First-principles data

ordered BaZr0.5Ti0.5O3 [P4mm] | hybrid DFT (HSE06) | formation enthalpy: -3.3 eV atom⁻¹
orthorhombic perovskite BaHfS3 | DFT (PBE) | mean atomic volume: 25 Å3/atom
SrMnN2 [I-42d] | DFT (PBEsol) | maximum atomic magnetic moment μ_max: 1.08 Bohr magnetons | magnetization: 0.00 T | magnitude of the spin polarization at the Fermi level: 0.0 % | energy gain of the FM state over the most stable alternative spin configuration: -16 meV per magnetic atom
Cr2MnC [Pnma] | DFT (PBE) | computed electronic band gap: 0.0 eV
Ca2BiF7 [Fmm2] | hybrid DFT (HSE06) | computed minimum direct band gap: 7.02 eV | density: 5.11 g/cc | E_hull (compound itself excluded from the hull): 38 meV per atom
Sr5Tl3 [I4/mcm] | DFT (r2SCAN) | modulus of elasticity in shear: 6 GPa | Young's modulus: 16 GPa
CaMoO4 [I41/amd] | DFT (r2SCAN) | computed electronic band gap: 4.2 eV [experiment: CaMoO4 (I41/a): band gap 4.76 eV (single crystal, optical absorption edge)]
CoBe4Al [F-43m] | DFT (PBE) | modulus of elasticity in shear: 160 GPa | Young's modulus: 357 GPa
Cs2Be2(SO4)3 [P1] | DFT (r2SCAN) | density: 3.15 g/cc | E_coh: 4.72 eV atom⁻¹
ullmannite-type PdSbS | DFT (PBE) | formation enthalpy: -0.4 eV atom⁻¹
Na3BiO4 [P2/c] | DFT (r2SCAN) | density: 5.48 g/cc | E_hull (compound itself excluded from the hull): -85 meV per atom | E_coh: 3.64 eV atom⁻¹
Pb2IF3 [Cmcm] | DFT (r2SCAN) | formation enthalpy: -2.1 eV atom⁻¹